First-principles data

Ba2ZnTeO6 (space group Fm-3m, no. 225) was studied in r²SCANh, where its computed band-gap energy equals 2.6 eV. As measured, Ba2ZnTeO6 (12-layer polytype, R-3m) has a band gap of 3.52 eV (powder, UV-visible absorption).

Within r²SCAN+U, α-quartz-type FePO4 (space group P3121) is found to have a computed band-gap energy of 3.0 eV.

Within DFT-r2SCAN, SrPd4Ga6 (space group P-6m2, no. 187) is found to have a computed band-gap energy of 0.0 eV.

CdI2-type ZrSe2 was studied in DFT-HSE06, where its computed band-gap energy equals 0.8 eV. Experiment gives ZrSe2 (P-3m1) a band gap of 1.1 eV (1T).

Within DFT-HSE06, m-ZrO2 is found to have a computed band-gap energy of 5.3 eV. When it is measured, the band gap is 5.5 eV.

Within DFT-r2SCAN, LuGa3 (space group Pm-3m, no. 221) is found to have a computed band-gap energy of 0.0 eV. As measured, it has a band gap of 0 eV (a metal, no gap).

Zr2Rh3Pd3 (space group Pmmm) was studied in DFT-r2SCAN, where its computed band-gap energy equals 0.0 eV.

Within DFT-HSE06, SrSn3Te4 (space group P4/mmm, no. 123) is found to have a computed band-gap energy of 0.5 eV.

Hg5Te4S (space group R3m) was studied in HSE06+D3, where its computed band-gap energy equals 0.0 eV.

ordered Cd0.25Zn0.75S (space group I-42m, no. 121) was studied in DFT-HSE06, where its computed band-gap energy equals 3.0 eV. Experiment gives Cd0.25Zn0.75S (alloy, P63mc) a band gap of 3.2 eV (film, optical absorption).

Within DFT-HSE06, Sm2Ga2Te (space group R-3m, no. 166) (remark: 4f levels left out) is found to have a computed band-gap energy of 0.0 eV.

Within an optimally tuned hybrid with spin-orbit coupling, β-Ga2Se3 (space group Cc, no. 9) is found to have a computed band-gap energy of 2.5 eV. As measured, Ga2Se3 (Cc) has a band gap of 1.98 eV (β, 300 K, indirect, optical absorption).